We ran DD-RSH-CAM on BeLiVO4 (I-4) ((100) biaxial strain, ε = +2.25%) and found that its computed E_gap is 7.47 eV.

When trigonal AgC2N3 (under uniaxial strain of +2% in the [1-100] direction) is calculated with DFT (PBEsol) (remark: without LO-TO splitting), the highest optical phonon frequency at Γ is 2375 1/cm.

When Al3P2As (P3m1) (under 3 GPa) is calculated with DFT (PBEsol), the average volume per atom is 20.5 A^3/atom.

When Cd2Ge2AsP3 (C2) (under uniaxial strain of +2% in the [100] direction) is calculated with hybrid DFT (HSE06), the cell parameter a is 12.62 angstrom, the unit cell dimension b is 5.747 angstrom, the unit-cell parameter c is 5.824 angstrom, the density is 4.781 g/cc, the mean nearest-neighbor separation is 2.413 angstrom and the shortest As nearest-neighbour distance is 2.432 angstrom.

When PbHgBr2I2 (C2/m) is calculated with rVV10, the lowest zone-centre optic mode frequency (negative when imaginary) is 21.37 1/cm.

Measurements on WS2 (P63/mmc) at ambient pressure find a volume of 17.68 Å³/atom (diffraction). We ran MACE-MPA-0+D3(BJ) (machine-learned potential) on tungstenite (WS2) (P6_3/mmc) (under 1.5 GPa) and found that its average volume per atom is 17.4 A^3/atom.

As measured, ZnSe (P63mc) has a volume of 22.39 Å³/atom (diffraction). When wurtzite ZnSe (P63mc) is calculated with SevenNet-0 (machine-learned potential), the average volume per atom is 23.7 A^3/atom.

We ran DFT (PBEsol) on CdInPSe (R3m) (remark: without LO-TO splitting) and found that its highest optical phonon frequency at Γ is 303 1/cm.

When Zr2PtPd (Amm2) is calculated with r²SCAN+SOC, the average volume per atom is 19.0 A^3/atom.

We ran DFT (LDA) on Ga2Al4P3As3 (P3m1) and found that its conduction-band effective mass is 0.29 m_e.

When YHf2N3 (P-3m1) (uniaxial ε_[0001] = +2%, ε⊥ = 0) is calculated with r²SCAN+D3(BJ)-ATM, the mean density of states in a window of roughly ±0.2 eV centred on EF is 0.248 states/eV per atom, the E_strained − E_unstrained is 6.755 meV atom⁻¹ and the tension-positive uniaxial stress is 8.597 GPa.

We ran PET-OMat-S (machine-learned potential) on LaCo4Al3 (R-3m) (at the lattice parameters of LaPt4Al3) (remark: without LO-TO splitting) and found that its highest optical phonon frequency at Γ is 368 1/cm.

When Y2TeSeF2 (C2/m) ((010) biaxial strain, ε = +0.5%) is calculated with DFT (PBEsol), the lowest zone-centre optic mode frequency (negative when imaginary) is 33.87 1/cm.

When Sc2As2STe5 (R3m) is calculated with rVV10, the formation energy from the elements is -0.71 eV atom⁻¹.

When ScPt2Zn3 (P6/mmm) ((0001) biaxial strain, ε = +1%) is calculated with hybrid DFT (HSE06), the average volume per atom is 16.5 A^3/atom.

When ZrPSe (Immm) is calculated with r²SCAN+SOC, the mean density of states in a window of roughly ±0.2 eV centred on EF is 0.168 states/eV per atom.